Computed values

cubic intermetallic ScCo$_2$Al (No. 225)
functional: r2SCAN meta-GGA
E$_{form}$: -0.4 eV per atom

orthorhombic intermetallic Hf$_3$TaGa$_2$ (No. 42), (111) surface plane
functional: r2SCAN meta-GGA
surface energy per unit area: 2.1 J/m2

Mn5FeIr6 (Cmmm)
functional: r2SCAN meta-GGA
average volume per atom: 14 A^3/atom

tetragonal ordered Mg$_{3.75}$Hg$_{0.25}$In (No. 123), (115) surface plane
functional: r2SCAN meta-GGA
WF: 3.9 eV

tetragonal intermetallic FeCo$_4$Ga$_5$ (No. 123)
functional: r2SCAN meta-GGA
net magnetic moment μ: 0.0 μB per atom

orthorhombic Mn$_2$ZnN (manganese zinc nitride) (No. 63), no spin
functional: r2SCAN meta-GGA
average volume per atom: 10 A^3/atom

monoclinic Cu$_2$ZnSiSeS$_3$ (No. 8)
functional: r2SCAN meta-GGA
G-modulus: 36 GPa
modulus of elasticity: 96 GPa

CsCl-type CaHg (Pm-3m), (321) surface
functional: r2SCAN meta-GGA
surface energy per unit area: 0.8 J/m2

orthorhombic GaPSe$_2$S$_2$ (No. 16)
functional: G₀W₀@r2SCAN
computed difference between the direct and fundamental G0W0 band gaps without excitonic effects: 0.27 eV

cubic Ti$_3$VC$_4$ (titanium vanadium carbide) (No. 221)
functional: PBEsol+DMFT at 600 K with a fixed double counting, paramagnetic
DMFT spectral gap in the paramagnetic state: 0.0 eV
effective mass enhancement from dynamical mean-field theory: 1.10
Sommerfeld constant per formula unit calculated within DMFT: 6.3 mJ/(mol K²)
instantaneous on-site magnetic moment m$_{inst}$ (DMFT): 1.713 μB
DMFT local moment m$_{loc}$ on long timescales: 0.10 μB

orthorhombic MgFeCrO$_4$ (magnesium iron chromium oxide) (No. 74), start: r²SCAN
functional: DFT (r2SCAN)
starting DFT (r2SCAN) gap for G0W0: 0.73 eV

orthorhombic intermetallic Rh$_3$Zn$_5$ (No. 65)
functional: r2SCAN meta-GGA
net magnetic moment μ: 0.0 μB per atom

FeB-type MnB (Pnma)
functional: r2SCAN+rVV10
net magnetic moment μ: 1.0 μB per atom
observed: saturation moment per atom = 0.96 μB (extrapolated to 0 K)

orthorhombic CaLu$_2$O$_4$ (calcium lutetium oxide) (No. 62), (001) surface plane
functional: r2SCAN meta-GGA
surface energy per unit area: 1.1 J/m2

cubic K$_2$Pb$_2$O$_3$ (potassium lead oxide) (No. 199), (100) surface plane
functional: r2SCAN+rVV10
surface energy per unit area: 0.6 J/m2

Ti3Co2Ga3 (P-62m)
functional: r2SCAN meta-GGA
average volume per atom: 14 A^3/atom

Cu3Au-type PdCu$_3$
functional: r2SCAN meta-GGA
average volume per atom: 12 A^3/atom
observed: volume = 12.56 Å³/atom (diffraction)

jacobsite (Mn ferrite)
functional: r2SCAN+U
ρ: 4.93 g/cm³
observed: density = 4.989 g/cm³ (spinel, calculated from cell)

triclinic Ba$_3$Al$_3$N$_5$ (barium aluminum nitride) (No. 2)
functional: G₀W₀@HSE06
min. E$_g$^dir (G0W0, HSE06 start): 3.45 eV
difference between the lowest direct and fundamental band gaps (E$_{dir}$ − E$_g$) from G₀W₀ on top of HSE06: 0.08 eV

tetragonal Al$_2$CS (No. 122)
functional: diffusion Monte Carlo on cohesion (with LDA's fixed nodes, against r2SCAN)
diffusion Monte Carlo correction to the cohesive energy: 0.00 eV per atom

K2SrTa2O7 (I4/mmm)
functional: r2SCAN meta-GGA
E$_{form}$: -3.0 eV per atom

AlIr2O6 (P321)
functional: r2SCAN meta-GGA
ρ: 9.50 g/cm³
ΔE vs. competing phases: 55 meV atom⁻¹
atomisation energy per atom: 5.37 eV per atom
Fermi-level density of states: 0.59 per eV per atom

orthorhombic Nb$_2$CuSi$_2$ (niobium copper silicide) (No. 71)
functional: r2SCAN+rVV10
E$_{form}$: -0.6 eV per atom

orthorhombic intermetallic Mn$_3$Ga$_2$Al$_2$ (No. 65), (010) surface plane
functional: r2SCAN meta-GGA
WF: 4.5 eV